With r²SCAN+rVV10, we obtain for PSb3Sn2Zn2 (No. 5) a first-neighbor distance r(Zn–P) of 2.36 angstrom, a first-neighbor distance r(Sn–P) of 2.56 angstrom and a first-neighbor distance r(Zn–Sb) of 2.62 angstrom.

Calculations on AuSnTe3Y (No. 63) with r²SCAN+rVV10 yield a density of states at the Fermi energy including spin-orbit interaction of 0.03 per eV per atom.

With r²SCAN, we obtain for MnNi4V (No. 12) a ρ × λ (worst axis) of 13.2 ×10⁻¹⁶ Ω m² and a current spin polarization of 18 %.

With r²SCAN, we obtain for Be2H8LaLi (No. 147) an energy separation between the two highest valence bands of 0.00 eV.

With r²SCAN+rVV10, we obtain for Bi3Te (No. 59) an imaginary part of the interband dielectric function at 3 eV of 1.9 and an imaginary part of the interband dielectric function at 5 eV of 0.59.

With r²SCAN, we obtain for La2Si3Zn2 (No. 63) a mean Bader atomic volume of lanthanum of 22.1 Å3, a mean Bader atomic volume of zinc of 16.5 Å3 and a mean Bader atomic volume of silicon of 22.3 Å3.

With r²SCAN, we obtain for O6UY2 (No. 71) a first-neighbor distance r(U–O) of 2.15 angstrom and a first-neighbor distance r(Y–O) of 2.33 angstrom.

Calculations on F4LaRb (No. 123) with r²SCAN yield an average volume per atom of 18.3 A^3/atom. In experiments on F4LaRb (Pnma), the volume is 16.84 Å³/atom (295 K, diffraction).

With r²SCAN, we obtain for Si3Y5 (No. 140) a mass per unit volume of 4.52 g/cm^3. In the lab, Si3Y5 (P63/mcm) shows a density of 4.514 g/cm³ (X-ray).

With r²SCAN+rVV10, we obtain for Ag3Bi2K2Rb (No. 166) an average partial charge on rubidium by Bader partitioning of 0.74 e, an average partial charge on potassium by Bader partitioning of 0.75 e, an average partial charge on silver by Bader partitioning of -0.23 e and an average partial charge on bismuth by Bader partitioning of -0.77 e.

Calculations on Al2Ca3N4 (No. 52) with r²SCAN yield an average volume per atom of 13.7 A^3/atom. When Al2Ca3N4 (C2/c) is measured, the volume is 13.42 Å³/atom (293 K, diffraction).

Calculations on MgZr2Zn6 (P6/mmm) with r²SCAN yield a width of the hyperbolic region of 0.00 eV and a mean ε2 over 800–2500 nm (interband only, no Drude term) of 37.

Calculations on B2S5Tl2 (No. 63) with r²SCAN+rVV10 yield an electron DOS mass mde of 1.6 m₀, an effective conduction band density of states (300 K) of 4.9e+19 cm⁻³, a splitting between the lowest and second-lowest conduction bands of 0.29 eV, an effective mass (holes) of 1.2 m₀, a hole DOS effective mass of 2.1 m₀ and a 300 K effective density of valence-band states NV of 7.8e+19 cm⁻³.

Calculations on Mg5Ni6Si (Immm) with r²SCAN yield a mean Bader atomic volume of magnesium of 5.3 Å3, a mean Bader atomic volume of nickel of 19.7 Å3 and a mean Bader atomic volume of silicon of 13.1 Å3.

With r²SCAN+rVV10, we obtain for C9H15N5O3 (P-1) an energy separation between the two highest valence bands of 0.14 eV.

With r²SCAN+rVV10, we obtain for Ce3K4LiSe8 (No. 166) a 3p-projected electron count per K site in the occupied bands of 6.0, a potassium 3p band centre (filled states only, Fermi level at zero) of -13.71 eV, a 5d-projected electron count per Ce site in the occupied bands of 2.0, a 4f-projected electron count per Ce site in the occupied bands of 1.0, a cerium 4f band centre (filled states only, Fermi level at zero) of -1.00 eV and a 4p-projected electron count per Se site in the occupied bands of 4.8.